First-principles data

Q: What does DFT-r2SCAN give for NaMn2AsTe in I4mm?
A: The magnetic moment is 0.00 μB per atom.

Q: What does DFT-r2SCAN give for orthorhombic LiAlC2N4 in Pmma, #51?
A: The D_calc is 2.41 g/cm³, the E_hull (compound itself excluded from the hull) is 73 meV atom⁻¹ and the atomisation energy per atom is 5.52 eV/atom.

Task: estimate the r2SCAN+rVV10 result for CsAuS3 in C2/m.
Answer: heat of formation -0.54 eV/atom

Task: estimate the DFT-r2SCAN result for hexagonal Bi3Pb3Zr10 in P-62m, #189.
Answer: highest magnetic moment on any atom 0.09 μB, spontaneous magnetization 0.02 T and unsigned degree of spin polarisation at EF 13 %

Q: What does DFT-r2SCAN give for tetragonal ordered Ba0.5Sr0.5BrF in P4mm, #99?
A: The theoretical Eg^dir is 5.42 eV.

Task: estimate the r2SCAN+rVV10 result for tetragonal PtNi2Fe in P4/mmm, #123.
Answer: cell volume per atom 12.1 A^3/atom

Task: estimate the DFT-r2SCAN result for trigonal Zn18Ta5 in P-3m1, #164.
Answer: magnetic moment 0.00 μB per atom

Q: What does DFT-PBE give for Cs4RbCl5 in Cmcm?
A: The cell volume per atom is 52.5 A^3/atom.

Task: estimate the PBEsol with Hubbard-I f levels result for orthorhombic CoYbC2 in Amm2, #38.
Answer: theoretical Hubbard-I band gap, where it vanishes or is determined by a 4f level 0.0 eV

Q: What does r2SCAN+U give for orthorhombic IrO2H in Pmn2_1, #31?
A: The magnetic moment is 0.00 μB per atom.

Task: estimate the an independent-particle absorption spectrum (r2SCAN, shifted to HSE06's gap) result for monoclinic ordered Cs0.5Rb0.25K0.25O in C2, #5 (gap: HSE06, wavelength: 589, thickness: 500).
Answer: theoretical optical absorption edge minus bandgap 0.19 eV, spread in the absorption edge across light polarizations 0.23 eV, α(589 nm) 0.00 per μm, maximum theoretical power conversion efficiency (PCE) of a solar absorber layer 500 nm thick 0.6 %, index of refraction at 589 nm 1.71 and optical anisotropy Δn (589 nm) 0.109

Q: What does r2SCAN+U give for Cu2NiAlO4 in P2/m?
A: The D_calc is 5.59 g/cm³ and the Fermi-level density of states is 0.248 per eV per atom.

Q: What does DFT-r2SCAN give for tetragonal Cu2BaP2 in I4/mmm, #139?
A: The cell volume per atom is 18.0 A^3/atom.

Q: What does r2SCAN+D3 give for tetragonal TaCu2AgTe4 in P-42m, #111?
A: The D_calc is 6.98 g/cm³ and the E_hull (compound itself excluded from the hull) is -5 meV atom⁻¹.

Q: What does DFT-r2SCAN give for cubic MnHgRb2Cl6 in Fm-3m, #225?
A: The cell volume per atom is 27.4 A^3/atom.

Q: What does r2SCAN0 give for calcite-type GaBO3 in R-3c, #167?
A: The heat of formation is -2.41 eV/atom.

Q: What does r2SCANh give for hexagonal YI2O6Cl in P-6m2, #187?
A: The magnetic moment is 0.00 μB per atom.

Q: What does DFT-r2SCAN give for orthorhombic SiHS in Fdd2, #43?
A: The heat of formation is -0.36 eV/atom.

Q: What does r2SCAN+rVV10 give for rhombohedral LiIO3 in R-3, #148?
A: The D_calc is 4.42 g/cm³ and the atomisation energy per atom is 3.29 eV/atom.
When LiIO3 (hexagonal, P63) is measured, the density is 4.487 g/cm³.

Q: What does DFT-r2SCAN give for Ac2Pt3Si5 in Ibam?
A: The theoretical band gap Eg is 0.00 eV.

Task: estimate the DFT-r2SCAN result for FeOCl in Pmmn.
Answer: theoretical band gap Eg 1.31 eV
In experiments on FeOCl (Pmmn), the band gap is 1.9 eV.

Task: estimate the r2SCAN+rVV10 result for monoclinic BaSO3 in P2_1/m, #11.
Answer: cell volume per atom 16.0 A^3/atom

Q: What does DFT-r2SCAN give for orthorhombic BaP2N4 in Imm2, #44?
A: The cell volume per atom is 13.2 A^3/atom.

Task: estimate the DFT-HSE06 result for Y6NiI10 in P-1.
Answer: theoretical Eg^dir 0.98 eV

Q: What does DFT-HSE06 give for delafossite CuAlO2 in R-3m?
A: The cell volume per atom is 10.0 A^3/atom.
When it is measured, the volume is 10.04 Å³/atom (diffraction).

Q: What does DFT-r2SCAN give for monoclinic PbAg2O2 in C2/c, #15?
A: The heat of formation is -0.63 eV/atom.

Task: estimate the DFT-r2SCAN result for monoclinic LiIO4 in P2/c, #13.
Answer: heat of formation -0.77 eV/atom

Q: What does DFT-r2SCAN give for orthorhombic BeRe6B2 in Fddd, #70?
A: The heat of formation is -0.27 eV/atom.

Q: What does rev-vdW-DF2 give for monoclinic ZrNa2S3 in P2_1/m, #11?
A: The cell volume per atom is 21.0 A^3/atom.

Task: estimate the DFT-r2SCAN result for cubic Pd2BaH in Fd-3m, #227.
Answer: cell volume per atom 18.1 A^3/atom

Task: estimate the r2SCAN0 result for CsLiSO4 in P63.
Answer: heat of formation -2.09 eV/atom

Task: estimate the DFT-r2SCAN result for cubic PbLi3 in Fm-3m, #225.
Answer: cell volume per atom 18.5 A^3/atom
In the lab, it shows a volume of 18.69 Å³/atom (diffraction).